Simulation summary

InAl3BN5 (Cm, No. 8)
functional: SCAN
me*: 0.34 m0

RbTaP2O8 (C2/m, No. 12), under uniaxial strain of +1.5% in the [001] direction
functional: SCAN
remark: doubtful
me*: 1.30 m0

Cs3ReO4 (I-42m)
functional: PBEsol+U
me*: 0.81 m0

high-temperature La2WO6, -1.5% biaxial strain parallel to (001)
functional: DFT-PBEsol
me*: 1.39 m0

SnC (P63mc), -0.8% uniaxial strain along [11-20]
functional: optB88-vdW
me*: 0.11 m0

C6H18N8O6Se2 (P-1)
functional: OFR2
me*: 2.14 m0

Fr4NaAg3S4 (C2/m), at 1 GPa
functional: DFT-PBEsol
me*: 0.44 m0

cubic double perovskite ScPb2TaO6
functional: AM05
me*: 0.27 m0

Na4GaI5 (sodium gallium iodide) (C2/m, No. 12)
functional: DFT-PBEsol
remark: doubtful
me*: 0.51 m0

PbSrInSbO6 (F-43m, No. 216)
functional: WC
me*: 0.23 m0

LiC2N3 (Cmcm, No. 63)
functional: rVV10
me*: 1.07 m0

C8H10N2O6 (P1, No. 1), +2.4% axial strain along [100] at fixed cross-section
functional: rVV10
me*: 4.92 m0

6H-zinc monosulfide
functional: DFT (r2SCAN)
me*: 0.20 m0
experimental value: ZnS (F-43m): electron mass = 0.2 m_e (infrared cyclotron resonance in pulsed fields)

chalcostibite copper antimony disulphide, external pressure of 3 GPa
functional: hybrid DFT (HSE06)
me*: 0.61 m0

AlB2N2P (P3m1, No. 156)
functional: DFT-PBEsol
me*: 0.40 m0

beta-quartz-type aluminium orthophosphate, +1% biaxial strain parallel to (0001)
functional: DFT-PBEsol
me*: 0.54 m0